{"formula": "ZnIr4KP4", "sg": "I-4m2, no. 119", "xc": "DFT-r2SCAN", "magnetization M [μB/atom]": 0.00}
{"formula": "NiMnAs", "sg": "P4/nmm, no. 129", "xc": "DFT-PBE", "magnetization M [μB/atom]": 0.00}
{"formula": "Rb3YF6", "sg": "I4/mmm", "xc": "DFT-r2SCAN", "mean atomic volume [Å^3/atom]": 23.5, "experiment": "volume = 20.16 Å³/atom (diffraction)"}
{"formula": "Tl2Pt3SeS3", "sg": "Cm", "xc": "DFT-HSE06", "calculated electronic band gap [eV]": 0.81}
{"formula": "InLa2As", "sg": "Cmcm, no. 63", "xc": "DFT-r2SCAN", "formation energy from the elements [eV/atom]": -1.21}
{"formula": "dicalcium ferrite", "sg": "Cmce, no. 64", "xc": "r2SCAN+U", "magnetization M [μB/atom]": 0.00}
{"formula": "BaPdTe2", "sg": "Cmcm", "xc": "DFT-HSE06", "calculated Eg^dir [eV]": 0.36}
{"formula": "CaTa2O6", "sg": "P-31m", "case": "no spin", "xc": "DFT-PBE", "mean atomic volume [Å^3/atom]": 13.7, "experiment": "CaTa2O6 (Pnma): volume = 12.41 Å³/atom (diffraction)"}
{"formula": "RaTiO3", "sg": "Cmcm", "xc": "DFT-r2SCAN", "r2SCAN-calculated ε_inf": 3.48}
{"formula": "copper(II) fluoride", "sg": "Pbcn, no. 60", "xc": "r2SCAN+D4", "density [g/cc]": 5.00, "energy relative to competing phases [meV atom⁻¹]": 6, "experiment": "CuF2 (P21/c): density = 4.85 g/cm³"}
{"formula": "NaLi4F5", "sg": "I4/m", "xc": "DFT-r2SCAN", "incompressibility [GPa]": 70}
{"formula": "CoCl2·2H2O", "sg": "C2/m, no. 12", "xc": "r2SCAN+rVV10", "density [g/cc]": 2.63, "energy relative to competing phases [meV atom⁻¹]": 1, "energy of cohesion [eV/atom]": 3.60, "experiment": "density = 2.477 g/cm³ (monoclinic)"}
{"formula": "Mg2Lu2Cs3Cl13", "sg": "C2, no. 5", "xc": "DFT-HSE06", "calculated Eg^dir [eV]": 6.33}
{"formula": "Mn2BeCs2Te4", "sg": "P42/nnm, no. 134", "case": "transition: Néel", "xc": "r2SCAN+rVV10 fit to orders, Monte Carlo", "T_N from exchange constants fitted to spin-configuration energies [K]": 180}
{"formula": "Lu2Po2S", "sg": "R-3m, no. 166", "xc": "HSE06+D3", "calculated electronic band gap [eV]": 0.00}
{"formula": "Na2S", "sg": "P63/mmc", "xc": "DFT-r2SCAN", "formation energy from the elements [eV/atom]": -1.18, "experiment": "Na2S (Fm-3m): formation enthalpy = -89.8 kcal/mol, or -1.3 eV/atom (291 K)"}
{"formula": "Pd5Rh4V2Mg", "sg": "P4/mmm, no. 123", "xc": "DFT-r2SCAN", "formation energy from the elements [eV/atom]": -0.38}
{"formula": "Fe4Ba4O9", "sg": "Fmmm, no. 69", "xc": "DFT-r2SCAN", "density [g/cc]": 5.85, "energy of cohesion [eV/atom]": 5.34}
{"formula": "FeCuRbF7", "sg": "P21/c, no. 14", "xc": "r2SCAN+U", "mean atomic volume [Å^3/atom]": 13.8}
{"formula": "PbPaSb", "sg": "P4/nmm, no. 129", "xc": "r2SCAN+rVV10", "mean atomic volume [Å^3/atom]": 27.8}
{"formula": "CoV2B6", "sg": "P6/mmm, no. 191", "xc": "DFT-r2SCAN", "largest site-resolved magnetic moment [μB]": 1.53, "magnetic polarization J [T]": 0.00, "magnitude of the spin polarization at the Fermi level [%]": 0.0, "energy advantage of parallel spin alignment over the best alternative arrangement [meV per magnetic atom]": -45}
{"formula": "WTeO6", "sg": "R32, no. 155", "xc": "DFT-r2SCAN", "density [g/cc]": 6.97, "energy relative to competing phases [meV atom⁻¹]": 18, "energy of cohesion [eV/atom]": 5.01}
{"formula": "aluminum metaborate", "sg": "Imm2, no. 44", "xc": "DFT-r2SCAN", "formation energy from the elements [eV/atom]": -2.63}
{"formula": "Pd5AlI2", "sg": "I4/mmm", "xc": "DFT-PBE", "density [g/cc]": 7.57, "energy relative to competing phases [meV atom⁻¹]": 6, "energy of cohesion [eV/atom]": 3.50, "Fermi-level density of states [per eV per atom]": 0.29, "experiment": "density = 8.405 g/cm³ (single crystal, X-ray density, X-ray diffraction)"}
{"formula": "rubidium auride", "sg": "Pnma, no. 62", "xc": "r2SCAN+rVV10", "calculated electronic band gap [eV]": 0.77}
{"formula": "MnCuTlS2", "sg": "Cccm, no. 66", "xc": "DFT-r2SCAN", "current spin polarization along the optimal direction [%]": 0.0, "maximum altermagnetic splitting ΔE_max [eV]": 0.00, "mean altermagnetic band splitting [eV]": 0.000}
{"formula": "Tc3UC", "sg": "Pm-3m, no. 221", "xc": "DFT-r2SCAN", "mean atomic volume [Å^3/atom]": 14.3}
{"formula": "nitrosyl chloride", "sg": "Pnma, no. 62", "xc": "r2SCAN+rVV10", "density [g/cc]": 1.86, "energy relative to competing phases [meV atom⁻¹]": 115, "energy of cohesion [eV/atom]": 3.06}
{"formula": "PtNa2P", "sg": "P63/mmc, no. 194", "xc": "DFT-r2SCAN", "density [g/cc]": 6.02, "energy of cohesion [eV/atom]": 3.33, "Fermi-level density of states [per eV per atom]": 0.354}
{"formula": "HgB2O3F2", "sg": "Cm", "xc": "r2SCAN+rVV10", "density [g/cc]": 6.26, "energy of cohesion [eV/atom]": 5.20}
{"formula": "AlCu2ScLi2", "sg": "P3m1, no. 156", "xc": "DFT-PBE", "mean atomic volume [Å^3/atom]": 15.7}
{"formula": "MgCu2-type Ni2Ce", "xc": "DFT-r2SCAN", "mean atomic volume [Å^3/atom]": 15.1, "experiment": "volume = 15.71 Å³/atom (diffraction)"}